Calculated properties

Calculations on nickel monoxide (Cmcm) with r2SCAN meta-GGA yield a volume of 9 Å³ per atom. In experiments on NiO (Fm-3m), the volume is 9.08 Å³/atom (diffraction).

Calculations on TiRuGa (P-62m) with HISS yield a volume of 14 Å³ per atom.

With DFT (PBEsol), we obtain for Nb₄InB₂P (P-6m2) a volume of 15 Å³ per atom.

Calculations on Al₄NAs₂Bi (I-4) with PET-OMAD-S (machine-learned potential) yield a volume of 21 Å³ per atom.